When CoMn3Ta2 (R-3m) is calculated with GGA-PBEsol, the R at 589 nm is 62.32 %, the index of refraction n for 589 nm light is 3.510, the k (589 nm) is 4.113, the index of refraction n for 193 nm light is 1.308 and the k (193 nm) is 2.497.
We ran optB86b-vdW on TiSi2-type Al2Ru ((001)-plane biaxial strain: +2%, cell clamped out of plane) and found that its energy relative to the unstrained structure is 12.84 meV atom⁻¹ and its half-trace of the in-plane stress tensor (compression negative) is 7.107 GPa.
In the lab, K2UO4 (I4/mmm) shows a formation enthalpy of -1921.3 kJ/mol (298 K). When potassium monouranate (K2UO4) (Cmmm) is calculated with r2SCAN+D4 (remark: doubtful: it includes the strain energy of another functional's geometry), the formation energy from the elements is -2.79 eV atom⁻¹.
We ran HSE on Ba2SeH2 (I4/mmm) (+1.6% uniaxial strain along [100]) and found that its cell parameter along the c axis is 13.76 angstrom, its theoretical density is 4.834 g/cc, its average nearest-neighbor distance is 2.806 angstrom, its shortest bond length from Ba to its first coordination sphere is 2.630 angstrom, its longest Ba–X distance (X = first-shell neighbor) is 2.645 angstrom and its mean lateral strain ε_lat is -0.274 %.
When ordered Cd0.875Hg0.125S0.875Se0.125 (R3m) (uniaxial ε_[0001] = +2%, ε_⊥ = 0) is calculated with GGA-PBEsol, the energy relative to the unstrained structure is 2.519 meV atom⁻¹ and the σ_uniaxial (tensile > 0) is 1.858 GPa.
We ran GW (G0W0 from HSE06) on AsNS2Cl6 (Immm) (on the lattice of SbNS2Cl6) and found that its calculated band-gap energy is 4.14 eV.
We ran HSE on PtTa2Te5Se (Cm) (remark: doubtful: it includes the strain energy of another functional's geometry) and found that its formation energy from the elements is -0.51 eV atom⁻¹.
In experiments on Li (Fm-3m), the volume is 21.35 Å³/atom (diffraction). When face-centered cubic metallic lithium is calculated with r2SCAN+D3(BJ), the volume is 20.1 Å3/atom.
We ran GGA-PBEsol on SnMn3 (Pm-3n) (remark: not the ground state) and found that its net magnetization is 1.12 μB per atom.
When C20H8Br2Mn2O8S2 (P-1) is calculated with r²SCAN, the electron band mass is 3.69 m_0.
When CuAg4Ba2Ge3 (P-4m2) (+0.5% equibiaxial strain in (001)) is calculated with GGA-PBEsol, the R at 589 nm is 55.21 %, the index of refraction n for 589 nm light is 2.158, the k (589 nm) is 3.050, the index of refraction n for 193 nm light is 1.127 and the k (193 nm) is 1.801.
We ran HSE06+D3 on C6Br6 (P21/c) (with the lattice vectors of C6I6) and found that its calculated band-gap energy is 3.79 eV.